When gallium monophosphide is calculated with GFN1-xTB (tight binding), the mean atomic volume is 23 A^3/atom. Experiment gives it a volume of 20.24 Å³/atom (diffraction). When Al<sub>2</sub>Cr<sub>3</sub>TiC<sub>2</sub> (No. 156) (under uniaxial strain of -1.2% in the [11-20] direction) is calculated with DFT (PBEsol), the calculated bandgap is 0.0 eV. When RuFe (No. 221) (under biaxial strain of +2% in the (001) plane, other dimensions fixed) is calculated with DFT (PBEsol), the calculated bandgap is 0.0 eV. When NaSrIn3P4 (P-43m) (+2% biaxial strain in the (001) plane) is calculated with r2SCAN meta-GGA, the mean atomic volume is 28 A^3/atom. When Au<sub>2</sub>Ba (No. 191) is calculated with DFT (PBEsol), the calculated bandgap is 0.0 eV. When GaAlO3 (R3) (+2% biaxial strain in the (0001) plane) is calculated with DFT (PBEsol), the (0001) out-of-plane strain is -1.127 %. We ran SevenNet-0 (machine-learned potential) on CaCu5-type Co<sub>5</sub>Gd (under uniaxial strain of -3% in the [0001] direction) and found that its mean atomic volume is 14 A^3/atom. As measured, unstrained Co5Gd (P6/mmm) has a volume of 14.16 Å³/atom (diffraction). We ran DFT (PBEsol) on a sheet of In3GaS4 (-0.5% biaxial strain in its plane) and found that its effective mass of electrons is 0.24 mₑ.